DFT results

crystal & space group & observed & functional & average volume per atom [Å³/atom] \\
\hline
Li₃Pu₂TiS₆ & C2/m, No. 12 & - & r2SCAN & 20.0 \\
HgZnS₂ & Pnma, No. 62 & - & r²SCAN+rVV10 & 21.8 \\
Y₂ScZnN & P4/mmm, No. 123 & - & r2SCAN & 20.1 \\
Au₂SnSb & Pmmm, No. 47 & - & r2SCAN & 23.1 \\
Tl₂TiSb₂Se₆ & C2/m, No. 12 & - & r²SCAN+rVV10 & 28.2 \\
NiMn2O4 & Imma & NiMn2O4 (Fd-3m): volume = 10.77 Å³/atom (diffraction) & r²SCAN+U & 10.6 \\
RuIr₃Ga₄ & I4/mmm, No. 139 & - & r2SCAN & 13.7 \\
Cu₂CrSiS₄ & I-42m, No. 121 & - & r2SCAN & 18.2 \\